Computed values

[revPBE+D3] ordered Sn0.5Ge0.5O2 in P21/c, monoclinic, +1% biaxial strain in the (001) plane, other dimensions held: effective mass of electrons = 0.16 m0
[r²SCAN] ordered GaP0.5Sb0.5 in R3m, rhombohedral, -2% biaxial strain in the (0001) plane: volume = 23.7 A^3/atom
[MACE-MPA-0 (machine-learned potential)] wurtzite SiGe in P63mc: volume = 21.9 A^3/atom
[PBE+D3(BJ)] β-GaSe in P63/mmc, +2.4% biaxial strain in the (0001) plane: calculated minimum vertical band gap = 0.307 eV; vs experiment: unstrained GaSe (P63/mmc): smallest direct gap = 1.97 eV (powder, diffuse reflectance)
[PBEsol] CdS in P63mc, hexagonal: volume = 25.1 A^3/atom; vs experiment: CdS (F-43m): volume = 24.81 Å³/atom (diffraction)
[PBEsol] Mo7W in Im-3m: volume = 15.4 A^3/atom
[SevenNet-l3i5 (machine-learned potential)] Ti4CN in I-4m2: formation energy per atom = -0.99 eV per atom
[PBE] Zn2GeSiN4 in P21, monoclinic, +1% biaxial strain in the (001) plane: volume = 11.4 A^3/atom